Simulation summary

Compound  Space group  System  experiment  Method  Remark  Top optical phonon [cm⁻¹]
ordered Sc₀.₅Al₀.₅N  P4/mmm  +2% biaxial strain in the (001) plane  -  PBE  without LO-TO splitting  630
Lu1 O7 Si2 Y1  C2  -  -  MACE-MPA-0+D3(BJ) (machine-learned potential)  without LO-TO splitting  1051
Nb2SnO6  P-3m1  -  -  SevenNet-0 (machine-learned potential)  without LO-TO splitting  715
4H-Cu  P63/mmc  -  -  r2SCAN  without LO-TO splitting  260
O6 Pb2 Sn1 Ti1  P4mm  -  -  MACE-MPA-0 (machine-learned potential)  without LO-TO splitting  828
omeiite (OsAs₂)  -  -  -  PET-MAD-S 1.6 (machine-learned potential)  without LO-TO splitting  320
C6 Si5 Ta1  P31m  -  -  GFN1-xTB (tight binding)  without LO-TO splitting  742
C1b MnCoSb  -  -  -  r2SCAN  doubtful; without LO-TO splitting  245
In1 Li1  Fd3̄m  on the lattice of LiCd  -  PBE  without LO-TO splitting  294
2H-SnS2  P-3m1  -2.4% uniaxial strain along [1-100]  unstrained SnS2 (P-3m1): highest zone-centre phonon = 339 cm⁻¹ (single crystal, room-temperature far-infrared reflectivity)  PBE+D3(BJ)  without LO-TO splitting  340
Al1 As1 Bi1 In1  Pmm2  -  -  PBE+D3(BJ)  without LO-TO splitting  313
Cd4 Hg2 Se3 Te3  P3m1  -  -  PET-MAD-S 1.6 (machine-learned potential)  without LO-TO splitting  186